First-principles data

According to strained cells' levels (r²SCAN, without spin-orbit coupling), MgHgCd2Se4 (space group I-42m) has a hole deformation potential Ξ_h of 1.1 eV.
At the r²SCAN level, Ag4Cd4Ga3AlTe6Se6 (space group P2) shows a V/N of 29.0 Å3/atom.
According to r²SCAN+rVV10, monoclinic F2K4O2 (space group C2/m) has a D_calc of 2.59 g/cm3, a signed distance to the hull of all other phases (positive above) of 36 meV/atom and an atomization energy per atom of 3.46 eV atom⁻¹.
According to r²SCAN, orthorhombic CaMgMn2O4 (space group Pmn21) has a D_calc of 3.64 g/cm3, a signed distance to the hull of all other phases (positive above) of 79 meV/atom and an atomization energy per atom of 5.13 eV atom⁻¹.
According to r²SCAN, rhombohedral aluminium oxide (space group R-3) has an elastic shear modulus of 129 GPa and an E-modulus of 329 GPa. Measurements on Al2O3 (R-3c) find a shear modulus of 160 GPa (typical, >99% Al2O3 sintered ceramic). Measurements on Al2O3 (phase not stated) find a Young's modulus of 390 GPa (filament).
According to Boltzmann equation in r²SCAN+rVV10, In2TeS4 (space group I4/m) has a ratio of coherence conductivity κ_c to total lattice thermal conductivity κ_L at 300 K (BTE with the r2SCAN functional) of 2.72 %, a κ_L anisotropy (max/min) at 300 K from the r²SCAN phonon BTE of 1.15, a worst-direction phonon thermal conductivity k_ph at 300 K (Boltzmann transport, r2SCAN) of 3.98 W/(m K), a mean fractional phonon linewidth at T = 300 K from r²SCAN Boltzmann transport calculations of 2.90 % and a mean phonon thermal conductivity κ_ph at 300 K calculated using r2SCAN with van der Waals corrections of 4.2 W/(m K).
According to r²SCAN+rVV10, cubic Mg3S4V (space group Pm-3m) has a magnetic moment of 0.00 Bohr magnetons per atom.
At the r²SCAN level, orthorhombic Fe8MnRh3 (space group Pmmm) shows a D_calc of 8.76 g/cm3, a signed distance to the hull of all other phases (positive above) of 46 meV/atom, an atomization energy per atom of 4.88 eV atom⁻¹ and an electronic density of states at the Fermi level N(E_F) of 0.47 per eV per atom.
At the r²SCAN+rVV10 level, orthorhombic Cu2SiTe4Tl2 (space group Ibam) shows a bulk modulus of 30 GPa.
At the HSE level, hexagonal calcia (space group P63/mmc) shows a V/N of 13.9 Å3/atom. Measurements on CaO (Fm-3m) find a volume of 13.92 Å³/atom (300 K, diffraction).
At the r²SCAN level, tetragonal CHf4N3 (space group P4/mmm) shows a formation energy per atom of -1.72 eV atom⁻¹.
According to r²SCAN, ThPo7O16 (space group Fm-3m) has a computed VBM–CBM gap of 1.82 eV.